{"formula": "fcc Pt", "xc": "r2SCAN", "density of electronic states g(E) within roughly 0.2 eV on either side of the Fermi level [states/eV per atom]": 1.759, "mean carrier speed at the Fermi energy [10⁵ m/s]": 4.320, "direction-averaged Drude plasma frequency [eV]": 8.848, "(ρλ)_avg over directions [10⁻¹⁶ Ω m²]": 3.603, "expt.": "plasma energy 5.15 eV (Drude fit by eye to infrared optical constants)"}
{"formula": "hexagonal La₂O₃", "xc": "PET-OMAD-S (machine-learned potential)", "remark": "doubtful: it relaxed to a cell whose proportions differ from the given one's by over 8%", "second-order elastic constant C44 [GPa]": 79.41, "VRH Poisson's ratio": 0.238, "longitudinal sound velocity vl (polycrystalline) [km/s]": 6.332, "transverse elastic wave velocity in the polycrystal [km/s]": 3.711, "Debye temperature from elastic wave velocities [K]": 487.8, "expt.": "Debye temperature 433 K"}